Benchmark for hemimorphite (Zn4Si2O7(OH)2·H2O)

Bulk modulus. In the lab it is 74 GPa (orthorhombic hemimorphite, Brillouin spectroscopy). Calculations give 85.4 GPa with MS2, 86 GPa with RPA, on the r2SCAN structure, 72.6 GPa with revPBE, 71.8 GPa with RPBE, 83.9 GPa with HSE06, 75.7 GPa with vdW-DF2, 82.9 GPa with B3LYP, 77.3 GPa with BEEF-vdW and 75.2 GPa with BLYP.

Shear modulus. Measurements give 27 GPa (orthorhombic hemimorphite, Brillouin spectroscopy) and 26.5 GPa (hemimorphite, single crystal, 298 K, Hashin-Shtrikman average from single-crystal moduli, Brillouin spectroscopy). Calculations give 25.1 GPa with MS2, 26.6 GPa with HSE06, 25 GPa with revPBE, 25.9 GPa with BEEF-vdW, 24 GPa with vdW-DF2, 25.4 GPa with BLYP, 27.9 GPa with B3LYP and 25.3 GPa with RPBE.

Poisson's ratio. Measurements give 0.345 (single crystal, Brillouin scattering). Calculations give 0.366 with MS2, 0.348 with BLYP, 0.342 with RPBE, 0.346 with revPBE, 0.356 with vdW-DF2, 0.349 with BEEF-vdW, 0.357 with HSE06 and 0.349 with B3LYP.

Formation energy. Measurements give -3865 kJ/mol for Zn4Si2H4O10, or -2.003 eV/atom (formation enthalpy, 298.15 K, melt solution calorimetry). Calculations give -1.883 eV/atom with r2SCAN, -1.841 eV/atom with PBE0, -1.73 eV/atom with PBE+D3, -1.843 eV/atom with vdW-DF2, -1.721 eV/atom with PBE, -1.882 eV/atom with SCAN, -1.987 eV/atom with LDA, -1.905 eV/atom with r2SCAN+rVV10, -1.831 eV/atom with HSE06+D3, -1.835 eV/atom with HSE06, -1.721 eV/atom with BEEF-vdW, -1.795 eV/atom with PBEsol, -1.805 eV/atom with rVV10 and -1.755 eV/atom with vdW-DF-cx.

Volume. Experiment gives 11.46 Å³/atom (70 K, diffraction) and 11.53 Å³/atom (diffraction). Calculations give 11.99 Å³/atom with MACE-MPA-0 (machine-learned potential), 10.96 Å³/atom with LDA, 11.45 Å³/atom with PBEsol, 11.96 Å³/atom with PBE, 11.72 Å³/atom with optB88-vdW, 11.49 Å³/atom with r2SCAN, 12.33 Å³/atom with revPBE, 11.64 Å³/atom with PBE0, 11.64 Å³/atom with optB86b-vdW, 11.74 Å³/atom with revPBE+D3, 11.66 Å³/atom with HSE06, 11.78 Å³/atom with revTPSS, 11.9 Å³/atom with B3LYP and 12.28 Å³/atom with BLYP.

Density. Experiment gives 3.45 g/cm³ (hemimorphite, specific gravity), 3.4 g/cm³ (hemimorphite) and 3.482 g/cm³ (hemimorphite, 298 K, X-ray diffraction). Calculations give 3.52 g/cm³ with r2SCAN+rVV10, 3.48 g/cm³ with r2SCAN and 3.34 g/cm³ with PBE.